First-principles data

## Sc$_3$TlC (No. 221)
PET-OMAD-S (machine-learned potential) results
modulus of rigidity (Hill average): 81.30 GPa
Hill-averaged Young's modulus: 191.5 GPa
stiffness matrix element C11: 212.8 GPa
stiffness matrix element C12: 42.18 GPa
stiffness matrix element C44: 78.75 GPa
ν (Hill average): 0.178

## ordered BaSe$_{0.25}$Te$_{0.75}$ (No. 47), biaxially strained by -0.8% in the (001) plane
r2SCANh results
calculated direct band gap: 2.453 eV

## CaIn2O4 (Cmcm)
SevenNet-l3i5+D3(BJ) (machine-learned potential) results
volume: 12.8 Å^3/atom

## hcp Ru (P63/mmc), +2% uniaxial strain along [1-100]
EAM (force field) results
volume: 14.0 Å^3/atom
measured: unstrained Ru (P63/mmc): volume = 13.57 Å³/atom (diffraction)

## GaAlPAs (R3m)
SCAN0 results
calculated E$_g$: 2.93 eV

## Hg$_4$ZnSTe$_4$ (No. 8)
MACE-MPA-0 (machine-learned potential) results
Θ$_D$ (elastic): 149.7 K

## Ba$_4$Zr$_3$PbO$_{12}$ (No. 229), +1.6% uniaxial strain parallel to [111]
r2SCAN results
volume: 15.2 Å^3/atom

## ZnIn$_4$As$_4$S (No. 160)
optB88-vdW results
calculated E$_g$: 0.00 eV

## Ni$_2$CuAl (No. 123)
r2SCAN-L results
remark: doubtful
avg. Fermi velocity v$_F$: 4.279 10⁵ m/s

## BaCu$_2$GaS$_4$ (No. 121)
r2SCAN results
volume: 21.1 Å^3/atom

## PdInSb (No. 156)
SevenNet-l3i5 (machine-learned potential) results
remark: doubtful: it relaxed to a cell whose proportions differ from the given one's by over 8%
heat of formation: -0.26 eV atom⁻¹

## C15 Cr2Zr (Fd-3m)
r2SCAN results
remark: without LO-TO splitting
top zone-centre optical mode: 329 cm^-1

## ordered BeTe$_{0.5}$Se$_{0.5}$ (No. 65)
r2SCAN results
crystallographic density D$_x$: 4.488 g/cc
mean NN distance: 2.291 Å
unit cell dimension a: 9.060 Å
lattice constant b: 9.540 Å
lattice parameter c: 3.845 Å
mean bond length at the Se site for 4-fold coordination: 2.255 Å

## baddeleyite (ZrO$_2$), -3.6% uniaxial strain parallel to [010]
PBEsol results
remark: without LO-TO splitting
top zone-centre optical mode: 753 cm^-1
measured: unstrained ZrO2 (monoclinic, P21/c): highest zone-centre phonon = 757 cm⁻¹ (highest Raman-active mode, Raman spectroscopy)

## ZrTiCo$_2$Cu$_2$In$_2$ (No. 115), biaxially strained by -1.6% in the (110) plane
HSE12s+SOC results
volume: 15.4 Å^3/atom

## Sc$_3$Pd$_2$Au (No. 123), lattice fixed to that of Sc$_3$Pd$_2$Ni
PBEsol results
phonon-induced electrical resistivity parallel to the basal plane at 300 K: 16.74 uOhm cm
c-axis ρ$_e$-ph at 300 K: 24.59 uOhm cm
λ: 0.564
electron mean free path at 300 K: 4.627 nm

## Ba2Au3Si (Pmm2)
PBEsol results
DOS near E$_F$ (about ±0.2 eV): 0.590 states/eV per atom
modulus of rigidity (Hill average): 19.76 GPa
Hill-averaged Young's modulus: 53.02 GPa
directionally averaged bare plasma frequency: 3.285 eV
mean ρ$_0$ × λ over crystal directions: 21.33 10⁻¹⁶ Ω m²
ν (Hill average): 0.342

## Au$_2$Al$_2$SeS$_3$ (No. 8)
SCAN results
remark: doubtful: it includes the strain energy of another functional's geometry
heat of formation: -0.71 eV atom⁻¹

## Pb$_6$MgSe$_7$ (No. 139)
HSE06 results
heat of formation: -0.69 eV atom⁻¹

## VNi5 (Cmmm)
PBEsol results
unit cell dimension a: 3.490 Å
lattice constant b: 10.39 Å
lattice parameter c: 3.516 Å
crystallographic density D$_x$: 8.974 g/cc
mean NN distance: 2.442 Å

## NbCu (No. 123)
r2SCAN+rVV10 results
volume: 14.6 Å^3/atom

## antiferrodistortive SrTiO$_3$, [110], [001] shear strain component = +2.4%
PET-MAD-S 1.6 (machine-learned potential) results
remark: without LO-TO splitting
top zone-centre optical mode: 812 cm^-1
measured: unstrained SrTiO3 (cubic perovskite, Pm-3m): highest zone-centre phonon = 546.1 cm⁻¹ (single crystal, 300 K, FTIR reflectivity)

## CaAuZn$_3$ (No. 107)
r2SCAN results
heat of formation: -0.41 eV atom⁻¹

## NbRh$_2$Al$_3$ (No. 123), biaxially strained by +1% in the (001) plane
r2SCAN results
frequency of the lowest Γ-point optical mode (negative values denote imaginary frequencies): 114.6 cm^-1